| crystal | space group | system | experiment | theory | remark | result |
|---|---|---|---|---|---|---|
| antiperovskite Sr₃NSb | - | - | band gap 1.15 eV (powder, diffuse reflectance) | PBE+D3(BJ) | doubtful: the gap is so narrow that the bands may be crossed or inverted | calculated bandgap energy 0.08 eV |
| Al₃Ag | P6̄m2 | - | - | PBE+D3(BJ) | - | DOS within ~0.2 eV of E_F 0.325 states/eV per atom; average electron speed at the Fermi level 10.38 10⁵ m/s |
| TiSiC₂ | P4̄m2 | (110)-plane biaxial strain: -1% | - | PBEsol on HSE06 bands with spin–orbit coupling | - | electron mobility averaged over all directions at 300 K 56.87 cm²/(V s); electron mobility at 300 K averaged over directions in the strained plane 47.26 cm²/(V s); electron drift mobility at 300 K, perpendicular to the strain plane 76.10 cm²/(V s); 300 K hole mobility μ_p, avg. over crystal directions 371.5 cm²/(V s); μ_h (strain-plane average, 300 K) 351.3 cm²/(V s); 300 K hole mobility in the direction normal to the strained plane 412.0 cm²/(V s) |
| zinc-blende indium monophosphide | - | (001)-plane biaxial strain: +1.5% | unstrained InP (F-43m): volume 25.03 Å³/atom (diffraction) | PET-MAD-S 1.6 (machine-learned potential) | - | atomic volume 26.0 Å3/atom |
| B2 IrSc | - | - | volume 16.48 Å³/atom (diffraction) | LDA | - | atomic volume 15.8 Å3/atom |
| ordered Mg₀.₅Zn₀.₅Te | P6₃mc | - | - | PBE | - | hole conductivity effective mass (directional harmonic mean) 0.285 mₑ |
| rock-salt lithium fluoride | - | P = 6 GPa | LiF (Fm-3m) at ambient pressure: thermal conductivity 10 W/(m K) (273 K, isotopically pure 7Li) | PET-OMAD-S (machine-learned potential) | - | mean κ_lat (T = 300 K) 25.18 W m⁻¹ K⁻¹; direction-averaged lattice contribution to the thermal conductivity at 300 K with every element isotopically pure 25.46 W m⁻¹ K⁻¹ |
| ordered In₀.₅Ga₀.₅N | R3̄m | +1% uniaxial deformation along [0001] | - | PBEsol | - | avg. transverse strain ε_T -0.209 % |
| CuWTa₂ | P4/mmm | - | - | PBEsol | - | directionally averaged resistivity–mean free path product 8.652 10⁻¹⁶ Ω m²; bulk resistivity × MFP, basal plane 9.247 10⁻¹⁶ Ω m²; ρ × λ parallel to the c axis 7.666 10⁻¹⁶ Ω m²; isotropic Poisson ratio (VRH) 0.356; longitudinal wave speed c_L in a polycrystal 4.451 km/s; shear sound speed (polycrystalline) 2.104 km/s |
| Mg₂CaAs₂ | P3̄m1 | - | - | PET-OMAD-S (machine-learned potential) | - | mean κ_lat (T = 300 K) 5.284 W m⁻¹ K⁻¹; phonon thermal conductivity perpendicular to the c-axis at 300 K 5.548 W m⁻¹ K⁻¹; κ_L,c(300 K) 4.758 W m⁻¹ K⁻¹; direction-averaged lattice contribution to the thermal conductivity at 300 K with every element isotopically pure 5.335 W m⁻¹ K⁻¹ |
| cubic BAs | F-43m | -1.6% biaxial strain in the (111) plane | - | MS2 | - | hole conductivity effective mass (directional harmonic mean) 0.263 mₑ; total energy per atom referenced to zero strain 9.327 meV atom⁻¹; average of the two in-plane principal stresses (tension taken as positive) -6.735 GPa |
| Ru₂Ti | I4/mcm | - | - | PBEsol | - | DOS within ~0.4 eV of E_F 1.062 states/eV per atom; maximum zone-centre vibrational frequency of the computational cell 398.7 1/cm |
| MgCaS₂ | P4/mmm | - | - | PBEsol+D3(BJ) | - | atomic volume 19.5 Å3/atom |
| TiW₇ | P4̄m2 | - | - | EAM (force field) | - | atomic volume 16.8 Å3/atom |
| mercury selenogallate | I4̄ | lattice parameters set to HgGa₂S₄ values | - | WC | - | electron effective mass m* 0.10 mₑ |
| AlNaSi | P4/nmm | (001)-plane biaxial strain: -2% | unstrained AlNaSi (anti-PbFCl type, tetragonal, P4/nmm): a = 4.122, c = 7.363 Å (XRD) | PBEsol | - | lattice parameter a 4.024 Å; c-axis lattice parameter 7.387 Å; ρ 2.167 g/cm^3; mean distance to the closest neighbouring atom 2.716 Å; shortest bond length from Na to its first coordination sphere 3.062 Å; distance from sodium to the furthest atom in its first coordination sphere 3.485 Å |